Simulation summary

* palladium(II) selenide (space group P63/mmc): r2SCAN mean atomic volume 18 Å³ per atom; vs measured: PdSe (P42/mbc): volume = 19.50 Å³/atom (153 K, diffraction)
* Ag2Pd7 (10-10) (space group P-31m), 8.3 Å film: PBEsol surface formation energy 1.8 J/m²
* Mo2Ti2V (0001) (space group R-3m), 9.0 Å film: r2SCAN+SOC (remark: doubtful: it includes the strain energy of another functional's geometry) surface formation energy 2.5 J/m²
* SSb2Sc3 (space group P-3m1): SevenNet-l3i5 (machine-learned potential) mean atomic volume 23 Å³ per atom
* Ba6MoWO12 (space group R-3): GW (G0W0@r2SCAN) calculated energy band gap 4.1 eV
* HfPd4ScSi2 (space group Amm2), arsenic on the silicon site (As_Si) (next to 6 Pd and 3 Sc), 1 in 8: SOGGA average DOS within approximately ±0.4 eV of the Fermi level 0.465 states/eV per atom
* TaW3Si8 (space group C2/m), (001) surface, 7.9 Å film: PBEsol average DOS within approximately ±0.2 eV of the Fermi level 0.523 states/eV per atom
* Mg3PtRu2Sn3 (10-10) (space group P-62m), 12.9 Å film: BEEF-vdW calculated energy band gap 0.0 eV
* InLa2Pd6 (10-11) (space group P-3m1), 11.6 Å film: r2SCAN average nearest-neighbor distance 2.713 angstrom, slab thickness d between the centres of the outermost atoms 10.66 angstrom, separation of the closest pair of atoms 2.589 angstrom
* magnesium peroxide (space group Pa-3): TASK calculated largest Eg near the Fermi energy 5.263 eV, calculated highest occupied to lowest unoccupied eigenvalue gap 5.263 eV; vs measured: MgO2 (Pa-3): optical gap = 4.41 eV (nanostructure, UV-Vis absorption)
* Ge2SbSc4 (space group I-42d), gallium on the antimony site (Ga_Sb), 1 in 4: PBEsol substitutional energy 0.9 eV
* SSe2Y2 (space group Cmcm), neutral helium interstitial defect (He_i), 30-atom cell, from the pure elements: PET-OMat-S (machine-learned potential) defect formation energy 0.5 eV